DFT results

TlAlSe$_{2}$ in I4/mcm | PBEsol+D3 | V/N 25.1 Å³ per atom
SnPb2O4 in P1 | r2SCAN+rVV10 | V/N 17.6 Å³ per atom
Ta$_{2}$Pd in P4/nmm | PET-MAD-S 1.6 (machine-learned potential) | V/N 17.0 Å³ per atom
Hf$_{2}$PdCu in P4/mmm | r²SCAN | V/N 17.4 Å³ per atom
MgCuHfO$_{4}$ in Imma | r²SCAN | V/N 11.4 Å³ per atom
CsLiCuAgBr$_{4}$ in C2 | HSE (remark: doubtful: two programs disagree under PBEsol) | V/N 34.4 Å³ per atom
CuAl2-type iron distannide | r²SCAN (remark: not the ground state) | V/N 19.4 Å³ per atom [experimental value: volume = 18.97 Å³/atom (diffraction)]
Hf$_{2}$ZrC$_{2}$N in Cm | r²SCAN | V/N 12.4 Å³ per atom
ordered Cd$_{0.25}$Hg$_{0.75}$As$_{2}$ in C222 | r²SCAN | V/N 25.9 Å³ per atom
InGaAl3Sb5 in Imm2 | GGA-PBEsol | V/N 30.1 Å³ per atom
ordered In$_{0.75}$Al$_{0.125}$Ga$_{0.125}$Sb in Amm2 | GGA-PBEsol | V/N 33.1 Å³ per atom
Mn$_{2}$PtPd in Pmmm | PET-OMat-S (machine-learned potential) (remark: not the ground state) | V/N 15.1 Å³ per atom
3R-tantalum(IV) selenide | rev-vdW-DF2 | V/N 22.0 Å³ per atom [experimental value: TaSe2 (P63/mmc): volume = 21.75 Å³/atom (diffraction)]
CaFeRuSiP in Imm2 | GGA-PBEsol | V/N 15.2 Å³ per atom
Zr$_{8}$Si in I4/mmm | GGA-PBEsol | V/N 20.9 Å³ per atom
sodium ozonide (NaO$_{3}$) in Imm2 | GGA-PBEsol | V/N 12.7 Å³ per atom [experimental value: volume = 13.33 Å³/atom (diffraction)]
Rh$_{3}$Co$_{7}$ in Amm2 | SevenNet-l3i5 (machine-learned potential) | V/N 11.9 Å³ per atom
ordered In$_{0.1}$Ga$_{0.3}$Al$_{0.6}$As$_{0.6}$Sb$_{0.4}$ in C2 | GGA-PBEsol | V/N 25.8 Å³ per atom
ordered InGaTe$_{2.5}$S$_{0.5}$ in Cm | r2SCAN+D3(BJ) | V/N 30.6 Å³ per atom
Rb$_{6}$Tl$_{3}$AsP$_{2}$ in C2 | r²SCAN | V/N 38.7 Å³ per atom
MoWVSnS8 in Cm | r2SCAN+D3(BJ) | V/N 19.0 Å³ per atom
Sc$_{4}$RuCo in I422 | GGA-PBEsol | V/N 18.6 Å³ per atom
Ta$_{2}$CoSi$_{2}$ in Immm | GGA-PBEsol (remark: doubtful: it relaxed to a cell whose proportions differ from the given one's by over 8%) | V/N 13.7 Å³ per atom
YAl in Pm-3m | GGA-PBEsol | V/N 22.6 Å³ per atom